Calculated properties

Formula  Symmetry  Functional  Heat of formation [eV per atom]  expt.
AlF3  Cmcm  DFT-r2SCAN  -3.86  AlF3 (hexagonal, R-3c): formation enthalpy -1510.4 kJ/mol (298 K)
SrCa3Al4Si4  P-6m2  DFT-r2SCAN  -0.45  -
Bi6Br2LaSr7  P4/mmm, tetragonal  r2SCAN+rVV10  -1.29  -
AsBi3Te3  P2_1/m, monoclinic  r2SCAN+rVV10  -0.13  -
FeAl4N5  I-4  DFT-r2SCAN  -1.26  -
delafossite AgN2Ta  -  DFT-HSE06  -0.51  -
HgS4SnTl2  I-42m, tetragonal  DFT-r2SCAN  -0.43  -
BPH4  Amm2  r2SCAN+rVV10  -0.17  -
alpha-MnS  -  DFT-r2SCAN  -1.08  formation enthalpy -1.11 eV/atom (α, 298 K)
NaBrO3  P213  r2SCAN+rVV10  -0.66  formation enthalpy -334.1 kJ/mol (298.15 K, National Bureau of Standards evaluation of thermochemical measurements)
B2CoFe5  Pmmm, orthorhombic  DFT-r2SCAN  -0.21  -
FeNi2O3  Immm, orthorhombic  DFT-r2SCAN  -1.17  -
ErLi2NaO3  P2_1/c, monoclinic  DFT-r2SCAN  -2.62  -
Mg3MoO6  R-3  DFT-r2SCAN  -2.62  -
HgGa2SiAs4  I-42m  r2SCAN+rVV10  -0.23  -
beryl (Al2Be3O18Si6)  -  DFT-r2SCAN  -3.08  formation enthalpy -9007 kJ/mol (beryl, 298 K)